rev-vdW-DF2 run on HfTaGe2 in P4/mmm, No. 123 finished: near-Fermi-level density of states (DOS, window half-width ≈ 0.2 eV) = 0.508 states/eV per atom, ⟨vF⟩ = 5.050 10⁵ m/s, modulus of rigidity (Hill average) = 60.51 GPa, Hill-averaged Young's modulus = 157.5 GPa, elastic constant C11 = 210.1 GPa, elastic constant C12 = 148.2 GPa
AM05 run on Sn5SSeTe3 in I4mm, +3% biaxial strain in the (110) plane, other dimensions held finished: computed Eg^dir = 0.247 eV
PET-MAD-S 1.6 (machine-learned potential) run on Pb2ZrNbO6 in Fm-3m, +1.6% biaxial strain in the (001) plane finished: strain energy = 7.838 meV per atom, direction-averaged in-plane stress σip (positive for tension) = 5.476 GPa
DFT-PBE run on AuCuCd2Pb2 in F222, No. 22, +3% [001] uniaxial strain finished: average volume per atom = 23.4 Å³/atom
DFT-r2SCAN run on Hf4C3Si in P6_3/mmc, No. 194 finished: D_calc = 11.53 g/cm³, average nearest-neighbor distance = 2.335 Å, unit-cell parameter a = 3.297 Å, lattice parameter c = 23.81 Å, mean distance between the Hf site and its first-shell neighbors = 2.307 Å
DFT-PBEsol run on ZrW3TiC5 in R3m, -1.2% biaxial strain in the (0001) plane finished: unit-cell parameter a = 3.077 Å, lattice parameter c = 38.46 Å, D_calc = 11.86 g/cm³, average nearest-neighbor distance = 2.168 Å, shortest Zr–neighbor distance in the first coordination shell = 2.264 Å, maximum first-shell bond length around zirconium = 2.295 Å
DFT-PBE run on TaNbMo2Se8, 2D slab, +1.5% in-plane uniaxial strain perpendicular to the shortest lattice vector finished: unit-cell parameter a = 6.787 Å, length of lattice vector b = 11.99 Å, average nearest-neighbor distance = 2.570 Å, z_max − z_min of the atomic positions = 3.348 Å, shortest Se–neighbor distance in the first coordination shell = 2.560 Å, maximum first-shell bond length around selenium = 2.619 Å
DFT-PBEsol run on Ti2N2FBr, sheet (remark: doubtful) finished: lowest zone-center optical phonon frequency (negative if imaginary) = -132.9 1/cm
BLYP run on NaLiGa2Se4 in C222_1, No. 20 finished: computed Eg^dir = 1.940 eV
DFT-PBEsol run on PbF2 in Fm-3m, -1.2% biaxial strain in the (001) plane (remark: doubtful) finished: hole effective mass (harmonic mean over directions) = 3.917 m₀
PET-MAD-S 1.6 (machine-learned potential) run on Ti5SiN8 in F-43m, No. 216, -1% biaxial strain parallel to (001) finished: average volume per atom = 10.3 Å³/atom
PBE+D3(BJ) run on wurtzite zinc telluride (remark: doubtful) finished: average high-frequency dielectric constant = 8.778, mean long-wavelength refractive index = 2.963; vs experiment: ZnTe (F-43m): electronic permittivity = 7.4; ZnTe (zincblende, F-43m): refractive index = 3.06 (single crystal, at 589 nm, 298 K)
DFT-PBE run on Ba2TiMnO6 in P4/mmm, on the lattice of Ba2ZrMnO6 finished: average nearest-neighbor distance = 2.190 Å, ⟨d⟩ from the Ti site to its 6 NNs = 2.054 Å
DFT-PBEsol run on CuCdZn2O4 in Pm, No. 6 finished: net spin moment = 0.13 μB/atom
DFT (LDA) run on Pb2ZrTiO6 in I4/m, +3% biaxial strain in the (001) plane, other dimensions held finished: computed Eg^dir = 2.106 eV
DFT (LDA) run on t-tellurium, under 0.5 GPa pressure finished: computed band gap = 0.00 eV; vs experiment: Te (trigonal, P3121) at ambient pressure: band gap = 0.32 eV (quoted from earlier literature)
DFT-r2SCAN run on Pb3Ti2SnO9 in Cm, No. 8, under +1.5% shear between [001] and [010] finished: electron effective mass = 1.48 m₀
rev-vdW-DF2 run on VFe2Co in P4/mmm, No. 123 (remark: doubtful) finished: near-Fermi-level density of states (DOS, window half-width ≈ 0.2 eV) = 1.038 states/eV per atom, ⟨vF⟩ = 2.172 10⁵ m/s, degree of spin polarisation around EF = -68.17 %, largest single-site spin moment (m_max) = 1.709 μB
DFT-r2SCAN run on PtNiAl3 in P3m1, No. 156, under 12 GPa pressure finished: average volume per atom = 13.8 Å³/atom
DFT (LDA) run on VCoSi in P-62m, No. 189 (remark: doubtful: it includes the strain energy of another functional's geometry) finished: ΔEf = -0.61 eV per atom
DFT-PBEsol run on anatase hafnium(IV) oxide in I4_1/amd, No. 141 finished: computed Eg^dir = 4.644 eV; vs experiment: HfO2 (phase not stated): smallest direct gap = 5.9 eV
SevenNet-l3i5 (machine-learned potential) run on Mn2FeCo in Pmmm, No. 47, +1% biaxial strain parallel to (001) (remark: doubtful: it relaxed to a cell whose proportions differ from the given one's by over 8%) finished: average volume per atom = 10.8 Å³/atom
DFT-PBEsol run on MoReSe4, 2D slab, both in-plane lattice constants changed by +0.75% finished: E_vac − EF = 4.36 eV
DFT-PBEsol run on Cr2WHfN4 in P3m1, -2% biaxial strain in the (0001) plane (remark: doubtful) finished: near-Fermi-level density of states (DOS, window half-width ≈ 0.4 eV) = 0.482 states/eV per atom, strain energy = 16.86 meV per atom, direction-averaged in-plane stress σip (positive for tension) = -14.56 GPa